DFT results

chalcopyrite BeSiN2 (I-42d), (110) surface, 7.2 Å film by HSE06 => calculated direct band gap 3.836 eV
HfSn2S5Se (No. 8), sheet, 2-layer-thick film by HSE06@PBE => calculated direct band gap 2.010 eV
scheelite ZrGeO4 by PBE0@PBE => calculated direct band gap 6.595 eV
rock salt CsCl(001) surface (No. 225), slab thickness = 13.8 Å by WC => calculated direct band gap 4.913 eV [experimental value: bulk CsCl (Pm-3m): band gap 8.3 eV]
SC16 AlAs(001) surface, slab thickness = 7.0 Å by GLLB-SC => calculated direct band gap 3.424 eV [experimental value: bulk AlAs (zincblende, F-43m): smallest direct gap 3.0 eV]
corundum-type In2O3(10-11) surface, slab thickness = 6.9 Å by HSE06@PBE => calculated direct band gap 2.852 eV [experimental value: In2O3 (Ia-3): optical gap 3.75 eV (direct, undoped)]
AgCl, (001) film, roughly 11 Å in thickness, outermost Ag sites occupied by Na by PBE0@PBE => calculated direct band gap 5.566 eV
In2CO(11-20) surface (No. 160), slab thickness = 7.4 Å by PBE (remark: doubtful: the gap is so narrow that the bands may be crossed or inverted) => calculated direct band gap 0.273 eV
Mg2CaSn2S5(100) surface (No. 139), slab thickness = 8.0 Å by PW91 => calculated direct band gap 1.482 eV
LiOH (No. 129), sheet, 1L by PBEsol+D3(BJ) => calculated direct band gap 3.973 eV
zinc blende HgSe(110) surface (No. 216), slab thickness = 6.5 Å by HSE06 => calculated direct band gap 1.422 eV [experimental value: bulk HgSe (F-43m): band gap 0.0 eV (zero-gap material)]
KNaI2 (No. 166) by r2SCAN => calculated direct band gap 4.559 eV
MgSn2O3(010) surface (No. 11), slab thickness = 6.0 Å by HSE06@PBE => calculated direct band gap 2.656 eV
InGaAlP3(010) surface (No. 8), slab thickness = 6.0 Å by PBE => calculated direct band gap 0.924 eV
ZrO2(100) surface (No. 137), slab thickness = 9.1 Å by HSEsol => calculated direct band gap 4.535 eV [experimental value: ZrO2 (tetragonal, P42/nmc): smallest direct gap 5.87 eV (film, nanostructure, 5 nm layers in Al2O3 nanolaminate, Al2O3 absorption subtracted, optical transmission and reflection)]
SrCaBr4(11-20) surface (No. 166), slab thickness = 7.8 Å by RPBE => calculated direct band gap 3.551 eV
MgZn3O4 (No. 160) by HSEsol => calculated direct band gap 2.681 eV [experimental value: Mg0.25Zn0.75O (alloy, wurtzite, P63mc): band gap 3.8 eV (film, 300 K, optical absorption)]
GaAl2As3 (P3m1), (11-20) surface, 6.0 Å film by HSE06@PBE => calculated direct band gap 1.113 eV
anhydrite (CaSO4) (No. 63), (001) face, slab thickness = 14.0 Å by PBEsol => calculated direct band gap 6.223 eV
galena (PbS), (001) face, slab thickness = 14.7 Å by HSE06@PBE => calculated direct band gap 1.129 eV [experimental value: bulk PbS (rocksalt, Fm-3m): smallest direct gap 0.41 eV (300 K, direct)]
HgZnS2 (R3m), (11-20) surface, 5.9 Å film by HSE06@PBE => calculated direct band gap 2.536 eV
In2TeSe (R3m), sheet, 2 layers by PBE+D3(BJ) => calculated direct band gap 0.930 eV
BN (F-43m) by PBE0@PBE => calculated direct band gap 11.35 eV [experimental value: BN (hexagonal layered, P63/mmc): smallest direct gap 6.36 eV (film, 300 K, photocurrent excitation spectroscopy)]
Hf2ZrSe6 (No. 12) by HSE06 => calculated direct band gap 1.123 eV
β-Si3N4(0001) surface, slab thickness = 7.3 Å by HSE06 => calculated direct band gap 3.129 eV [experimental value: bulk Si3N4 (Fd-3m): band gap 4.85 eV (powder, soft X-ray emission and absorption)]
beta-Y2Si2O7 (C2/m), (110) surface, 5.4 Å film by HSE06@PBE => calculated direct band gap 5.379 eV
Cs2FI (No. 127) by HSE06 => calculated direct band gap 4.263 eV
SrHfO3 (Pnma) by PBEsol => calculated direct band gap 4.214 eV [experimental value: SrHfO3 (Pnma): band gap 6.1 eV (film, spectroscopic ellipsometry)]
MoO3-II, sheet, 1L by vdW-DF-cx => calculated direct band gap 2.381 eV [experimental value: MoO3 (orthorhombic alpha-MoO3, Pnma): smallest direct gap 3.2 eV (nanostructure, diffuse reflectance spectroscopy)]
Sn3S2Se4 (No. 146), sheet, 2-layer-thick film by HSE06@PBE => calculated direct band gap 1.797 eV
InGa2SbAs2(11-20) surface (No. 156), slab thickness = 8.4 Å by LDA => calculated direct band gap 0.889 eV
NaLaOSe (R3m) by RPBE => calculated direct band gap 2.261 eV